Simulation summary

| compound | space group | system | method | result | lab value |
|---|---|---|---|---|---|
| tungsten monocarbide | Fm-3m, No. 225 | non-spin-polarized | PBE | formation enthalpy 0.30 eV/atom | WC (simple hexagonal metal sublattice, P-6m2): formation enthalpy -41 kJ/mol, or -0.21 eV/atom (298 K) |
| hexagonal cesium cadmium tribromide | - | - | HSE06 | calculated minimum direct band gap 4.12 eV | optical gap 4.1 eV (experimental value quoted from earlier work) |
| Ba5Mn2O9 | Imm2 | - | PBE+U | formation enthalpy -2.50 eV/atom | - |
| Sc<sub>6</sub>ZrAs<sub>3</sub> | P6<sub>3</sub>mc, No. 186 | - | PBE | magnetic moment per atom 0.00 μB per atom | - |
| MnFe<sub>2</sub>IrPt<sub>2</sub> | P4/mmm, No. 123 | - | PBE | formation enthalpy -0.26 eV/atom | - |
| orthorhombic MnFeScO4 | Imma, orthorhombic | - | HSE06 | calculated minimum direct band gap 2.43 eV; mass density 4.54 g/cm³ | - |
| CsLi<sub>3</sub>Cd<sub>2</sub>Se<sub>4</sub> | I-4m2, No. 119 | - | r2SCAN | mass density 4.47 g/cm³; energy above the convex hull of competing phases 16 meV/atom; cohesive energy (E<sub>coh</sub>) 2.96 eV/atom | - |
| ZrOsGa | P-62m, No. 189 | - | PBE | average volume per atom 17.2 Å³ per atom | - |